Calculated properties

Task: estimate the r2SCAN result for tetragonal AlCo4Fe2Ga [P4/mmm, No. 123] (superlattice with 1/1 periodicity).
Answer: Poisson's ratio ν_H in the Hill approximation 0.264, polycrystalline longitudinal sound velocity 6.574 km s⁻¹, polycrystalline transverse sound velocity 3.723 km s⁻¹ and Debye temperature Θ_D from the average sound velocity 548.2 K

Task: estimate the SOGGA result for rock-salt indium phosphide [Fm-3m, No. 225].
Answer: Poisson's ratio ν_H in the Hill approximation 0.309, polycrystalline longitudinal sound velocity 4.846 km s⁻¹, polycrystalline transverse sound velocity 2.548 km s⁻¹ and Debye temperature Θ_D from the average sound velocity 312.4 K
In the lab, InP (F-43m) shows a Poisson's ratio of 0.36, a transverse speed of sound of 3.1 km/s and a Debye temperature of 425 K (quoted as acoustic-phonon Debye temperature, approximate). In the lab, InP (zincblende, F-43m) shows a longitudinal speed of sound of 5.13 km/s (300 K).

Q: What does PBEsol give for fluorite-type PtAl2 [Fm-3m]?
A: The Poisson's ratio ν_H in the Hill approximation is 0.363, the polycrystalline longitudinal sound velocity is 4.924 km s⁻¹, the polycrystalline transverse sound velocity is 2.281 km s⁻¹ and the Debye temperature Θ_D from the average sound velocity is 297.0 K.

Q: What does PBEsol give for C15 Cr2Hf?
A: The Poisson's ratio ν_H in the Hill approximation is 0.344, the polycrystalline longitudinal sound velocity is 5.252 km s⁻¹, the polycrystalline transverse sound velocity is 2.560 km s⁻¹ and the Debye temperature Θ_D from the average sound velocity is 352.6 K.

Task: estimate the PET-OMat-S (machine-learned potential) result for NbCoNi4 [F-43m].
Answer: Poisson's ratio ν_H in the Hill approximation 0.291, polycrystalline longitudinal sound velocity 6.221 km s⁻¹, polycrystalline transverse sound velocity 3.375 km s⁻¹ and Debye temperature Θ_D from the average sound velocity 489.9 K

Q: What does PBEsol give for CaUSi4 [I-4m2] (1 + 1 superlattice)?
A: The Poisson's ratio ν_H in the Hill approximation is 0.270, the polycrystalline longitudinal sound velocity is 5.314 km s⁻¹, the polycrystalline transverse sound velocity is 2.984 km s⁻¹ and the Debye temperature Θ_D from the average sound velocity is 374.9 K.

Task: estimate the HSE06 result for molybdenum (Mo).
Answer: Poisson's ratio ν_H in the Hill approximation 0.286, polycrystalline longitudinal sound velocity 6.816 km s⁻¹, polycrystalline transverse sound velocity 3.732 km s⁻¹ and Debye temperature Θ_D from the average sound velocity 497.7 K
In experiments on it, the Poisson's ratio is 0.32 (bcc, 298 K), the longitudinal speed of sound is 6250 m/s (bcc), the transverse speed of sound is 3.41 km/s (bcc, at 2.25 MHz) and the Debye temperature is 450 K (compiled low-temperature limit).

Task: estimate the r2SCAN result for orthorhombic Ag2FeHfZn2 [Imm2, No. 44] (superlattice with 1/1 periodicity).
Answer: Poisson's ratio ν_H in the Hill approximation 0.301, polycrystalline longitudinal sound velocity 4.434 km s⁻¹, polycrystalline transverse sound velocity 2.363 km s⁻¹ and Debye temperature Θ_D from the average sound velocity 311.0 K

Task: estimate the PET-OMat-S (machine-learned potential) result for cubic CoMnPbZr [F-43m, No. 216] (remark: not the ground state).
Answer: Poisson's ratio ν_H in the Hill approximation 0.319, polycrystalline longitudinal sound velocity 4.718 km s⁻¹, polycrystalline transverse sound velocity 2.433 km s⁻¹ and Debye temperature Θ_D from the average sound velocity 321.2 K

Q: What does LDA give for tetragonal Br2Cl2MnRb2 [I4/mmm, No. 139] (superlattice with 1/1 periodicity) (remark: not the ground state)?
A: The Poisson's ratio ν_H in the Hill approximation is 0.368, the polycrystalline longitudinal sound velocity is 3.268 km s⁻¹, the polycrystalline transverse sound velocity is 1.491 km s⁻¹ and the Debye temperature Θ_D from the average sound velocity is 164.5 K.

Q: What does PET-OMat-S (machine-learned potential) give for cubic Co4PtW [F-43m, No. 216]?
A: The Poisson's ratio ν_H in the Hill approximation is 0.277, the polycrystalline longitudinal sound velocity is 4.617 km s⁻¹, the polycrystalline transverse sound velocity is 2.565 km s⁻¹ and the Debye temperature Θ_D from the average sound velocity is 370.5 K.

Q: What does SevenNet-l3i5 (machine-learned potential) give for cubic Co4HfZn [F-43m, No. 216]?
A: The Poisson's ratio ν_H in the Hill approximation is 0.350, the polycrystalline longitudinal sound velocity is 5.007 km s⁻¹, the polycrystalline transverse sound velocity is 2.404 km s⁻¹ and the Debye temperature Θ_D from the average sound velocity is 345.1 K.

Task: estimate the HSE06 result for cubic GaPd [Pm-3m, No. 221].
Answer: Poisson's ratio ν_H in the Hill approximation 0.402, polycrystalline longitudinal sound velocity 4.324 km s⁻¹, polycrystalline transverse sound velocity 1.750 km s⁻¹ and Debye temperature Θ_D from the average sound velocity 241.0 K

Q: What does SevenNet-0 (machine-learned potential) give for cubic Cr3Sn [Pm-3n, No. 223]?
A: The Poisson's ratio ν_H in the Hill approximation is 0.410, the polycrystalline longitudinal sound velocity is 5.716 km s⁻¹, the polycrystalline transverse sound velocity is 2.230 km s⁻¹ and the Debye temperature Θ_D from the average sound velocity is 317.7 K.

Task: estimate the r2SCAN result for tetragonal FeMoPt2 [P4/mmm, No. 123].
Answer: Poisson's ratio ν_H in the Hill approximation 0.278, polycrystalline longitudinal sound velocity 5.200 km s⁻¹, polycrystalline transverse sound velocity 2.884 km s⁻¹ and Debye temperature Θ_D from the average sound velocity 391.9 K

Task: estimate the SevenNet-l3i5 (machine-learned potential) result for MoNi3 [Pm-3m].
Answer: Poisson's ratio ν_H in the Hill approximation 0.394, polycrystalline longitudinal sound velocity 5.916 km s⁻¹, polycrystalline transverse sound velocity 2.473 km s⁻¹ and Debye temperature Θ_D from the average sound velocity 364.8 K